Simulation summary

compound & space group & functional & E$_{form}$ [eV atom⁻¹] & expt. \\
\hline
diplatinum silicide & I4/mmm & DFT-r2SCAN & -0.77 & formation enthalpy -213 kJ/mol (298 K) \\
beta-gallium(II) sulfide & - & r2SCAN-L & -0.76 & formation enthalpy -50 kcal/mol (298 K) \\
γ′-Ni3Al & Pm-3m & RPBE & -0.42 & formation enthalpy -150.8 kJ/mol (298 K) \\
ZrIr & Pm$\bar{3}$m & r2SCAN0 & -1.01 & - \\
rocksalt vanadium monoxide & Fm$\bar{3}$m & DFT-r2SCAN & -2.23 & formation enthalpy -431.8 kJ/mol (face-centred cubic, 298 K) \\
alpha-calcium tetraborate & - & optB88-vdW & -2.82 & formation enthalpy -3488 kJ/mol (298 K) \\
IrAs3 & Im-3 & DFT-r2SCAN & -0.50 & - \\
ScAlO3 perovskite & Pnma & BLYP & -3.39 & - \\
K3Mo10O30 & C2/m & PBE+U & -2.01 & - \\
cotunnite-type barium bromide & - & PET-OMATPES (a learned potential that was trained on r2SCAN), at its own relaxed structure and not DFT's & -2.59 & formation enthalpy -180.4 kcal/mol (298 K) \\
barium yttrium tantalate & Fm$\bar{3}$m & HSEsol & -3.38 & - \\
KY(TeO$_3$)$_2$ & Pnma & DFT-PBE & -1.88 & - \\
sodium borohydride & P4$_2$/nmc & DFT (LDA) & -0.40 & NaBH4 (Fm-3m): formation enthalpy -188.6 kJ/mol, or -0.3258 eV/atom (298 K) \\
Ca3Cr2Si3O12 & Ia-3d & PBE+D3 & -2.83 & formation enthalpy -3.1272 eV/atom (uvarovite, 298 K) \\
tetragonal barium peroxide & I4/mmm & DFT-PBEsol & -1.99 & formation enthalpy -634.2 kJ/mol (298 K, Kubaschewski thermochemical tables) \\
cubic perovskite potassium manganese fluoride & Pm$\bar{3}$m & PBE+U & -3.06 & - \\